First-principles data

- cubic Si3N4: CHGNet 0.3.0 (machine-learned potential) mean atomic volume 8.4 Å^3/atom; vs observed: Si3N4 (P63/m): volume 10.40 Å³/atom (295 K, diffraction)
- In2PSb (space group R-3m, rhombohedral): PET-OMat-S (machine-learned potential) mean atomic volume 25.1 Å^3/atom
- CdMn3Te4 (space group P-3m1), at 4.5 GPa: optB86b-vdW mean atomic volume 22.4 Å^3/atom
- Al2GaIn2P5 (space group R3m, rhombohedral), uniaxially strained by +1.2% along [1-100]: DFT (PBEsol) mean atomic volume 22.4 Å^3/atom
- AlNi (space group Amm2, orthorhombic), initial space group Amm2: EAM (force field) mean atomic volume 14.1 Å^3/atom; vs observed: AlNi (Pm-3m): volume 11.96 Å³/atom (diffraction)
- Al2GaAs3 (space group P3m1, trigonal), under biaxial strain of -2% in the (11-20) plane: DFT (PBEsol) mean atomic volume 22.4 Å^3/atom
- ZnPdMn2 (space group P4/mmm, tetragonal): DFT (PBE) mean atomic volume 14.6 Å^3/atom
- Zr2Lu2O7 pyrochlore: MACE-MPA-0 (machine-learned potential) mean atomic volume 13.0 Å^3/atom
- GaIn2BN4 (space group P3m1, trigonal): PET-MAD-S 1.6 (machine-learned potential) mean atomic volume 12.1 Å^3/atom
- ReWS2Te2 (space group P3m1, trigonal): optB86b-vdW mean atomic volume 21.3 Å^3/atom
- stannite Cu2ZnSiTe4 (space group I-42m): DFT (PBE) mean atomic volume 27.4 Å^3/atom
- zinc-blende ZnS (space group F-43m, cubic), external pressure of 4 GPa: Stillinger-Weber (force field) mean atomic volume 19.0 Å^3/atom; vs observed: ZnS (F-43m) at ambient pressure: volume 19.09 Å³/atom (diffraction)